| crystal | symmetry | system | measured | functional | remark | result |
|---|---|---|---|---|---|---|
| antiferrodistortive strontium titanate | - | (100)-oriented surface, 5.5 Å film | - | GGA-PBEsol | - | surface energy σ 0.98 J/m2 |
| AlIn2GaAs4 | P-42m | - | - | PBE+D3 | - | mixing energy relative to In₃GaAs₄ and Al₃GaAs₄ in the P-43m structure 8.325 meV/atom |
| B2 ScRu | - | (110)-oriented surface, 4.5 Å film | - | r2SCAN meta-GGA | - | workfunction 4.06 eV |
| TaSiC₂ | P3m1, No. 156 | neutral Ta on the Si site (site 1 of 3), 36-atom cell, from the pure elements | - | GGA-PBE | - | defect formation energy -0.09 eV |
| ZnO (zinc oxide) | - | (10-10)-oriented surface, 5.7 Å film | - | GGA-PBE | - | ⟨dNN⟩ 1.900 Å; film thickness (nucleus to nucleus) 3.848 Å; min. internuclear distance 1.878 Å |
| InAlO3 | R3c | neutral O vacancy, 40-atom cell | - | GGA-PBE | - | mean outward displacement of first-shell atoms from the defect site -0.023 Å; max. displacement of host atoms 0.428 Å |
| wurtzite gallium phosphide | - | (11-20)-oriented surface, 7.7 Å film | GaP (P63mc): band gap 2.19 eV (nanostructure, film, 10 K, photoluminescence excitation) | HSE06@PBE | - | calculated Eg 2.43 eV |
| In₂AlAs₂Sb | Imm2, No. 44 | - | - | SevenNet-l3i5 (machine-learned potential) | - | V/N 29.8 A^3/atom |
| Cu-Zn compound Cu₂Zn | Cmcm, No. 63 | (001)-oriented surface, 5.5 Å film | - | revPBE+D3(BJ) | doubtful | DOS within ~0.2 eV of EF 0.277 states/eV per atom |
| Sn4Se5S3 | Cm | neutral Se-on-Sn antisite (next to 3 S and 3 Se), 24-atom cell, from the pure elements | - | PET-OMAD-S+D3(BJ) (machine-learned potential) | - | defect formation energy 1.73 eV |
| beta-Sn | I41/amd | (110) surface, 10.5 Å film | Sn (I41/amd): mean surface energy 0.68 J/m² (polycrystal) | LDA (VWN) | doubtful: it includes the strain energy of another functional's geometry | surface energy σ 0.69 J/m2 |
| Si₃C | P-4m2, No. 115 | substitutional P on the C site, 1 in 8 | - | GFN1-xTB (tight binding) | - | DOS within ~0.4 eV of EF 0.090 states/eV per atom |
| Hf₂Nb₂Mo₂C₅ (hafnium niobium molybdenum carbide) | Cm, No. 8 | - | - | r2SCAN+rVV10 | - | DOS within ~0.4 eV of EF 0.336 states/eV per atom |
| Ga₂CO | P3m1, No. 156 | - | - | MS2 | - | DOS within ~0.4 eV of EF 0.094 states/eV per atom |
| ZrCuInBi | P4/nmm | (100) surface, 6.3 Å film | - | MACE-MPA-0 (machine-learned potential) | - | surface energy σ 0.73 J/m2 |
| Al₄PAsSb₂ | Cm, No. 8 | (010)-oriented surface, 8.3 Å film | - | r2SCAN meta-GGA | - | valence band maximum below the vacuum level 5.36 eV |
| KO3Cl phase II | R3m | (11-20) surface, 8.6 Å film | - | GGA-PBE | - | conduction band minimum below the vacuum level 1.10 eV |
| NiAs-type CrTe | P63/mmc | (10-10) surface, 14.0 Å film | - | r2SCAN meta-GGA | doubtful: it includes the strain energy of another functional's geometry | surface energy σ 0.39 J/m2 |
| Na3Bi | Fm-3m | (110) surface, 10.8 Å film | - | GGA-PBEsol | - | workfunction 3.29 eV |
| Nb₂CS₂ | R-3m, No. 166 | - | - | PBE+D3(BJ) | - | E_f -1.01 eV/atom |
| rhombohedral lanthanum aluminate | R-3c, No. 167 | (11-20)-oriented surface, 8.0 Å film | - | SevenNet-0 (machine-learned potential) | - | surface energy σ 1.18 J/m2 |
| Sn2PbSi | R3m | (11-20) surface, 6.7 Å film | - | r2SCAN meta-GGA | - | DOS within ~0.2 eV of EF 0.517 states/eV per atom |
| Co-Pd-Pt-Ni compound Co₄PdPtNi₈ | P2/m, No. 10 | - | - | r2SCAN meta-GGA | - | DOS within ~0.4 eV of EF 1.115 states/eV per atom; spin polarisation in the vicinity of the Fermi level -72.60 %; highest spin moment of any atom 2.004 μB |
| AuMnSn | F-43m | neutral Au vacancy, 24-atom cell, from the pure elements | - | rev-vdW-DF2 | doubtful: it includes the strain energy of another functional's geometry | defect formation energy 1.63 eV |
| BeZn₂F₆ (beryllium zinc fluoride) | C222, No. 21 | - | - | r2SCAN meta-GGA | - | average bond length from Zn to its 4 closest atoms 1.897 Å |
| cristobalite-type germanium dioxide | P4₁2₁2, No. 92 | (100)-oriented surface, 5.0 Å film | - | GGA-PBEsol | - | valence band maximum below the vacuum level 8.47 eV |
| NbAsP | C2/m, No. 12 | neutral Nb on the P site, 36-atom cell | - | GGA-PBEsol | - | DOS within ~0.4 eV of EF 0.241 states/eV per atom |
| BiSbSeTe2 | C2/m | - | - | PBE+D3(BJ) | - | V/N 30.7 A^3/atom |
| HfZr₃CN₃ | Pmmm, No. 47 | substitutional W on the Hf site, 1 in 4 | - | PET-OMat-S (machine-learned potential) | - | substitution energy 3.93 eV |
| Cs₃AlF₆ (cesium hexafluoroaluminate) | Fm-3m, No. 225 | substitutional H on the F site, 1 in 24 | - | r2SCAN+D3(BJ) | - | substitution energy 5.24 eV |
| Sc₂InN₃ (scandium indium nitride) | Immm, No. 71 | - | - | r2SCAN meta-GGA | - | G_Hill 132.9 GPa; aggregate Young's modulus Y (VRH) 327.2 GPa; polycrystalline Poisson's ratio ν (Hill average) 0.231; polycrystalline longitudinal elastic wave velocity vl 8.103 km/s; polycrystalline shear wave velocity 4.793 km/s; Debye temperature from elastic constants 694.2 K |
| TaTiSi2 | Pmc21 | - | - | GGA-PBEsol | - | V/N 14.7 A^3/atom |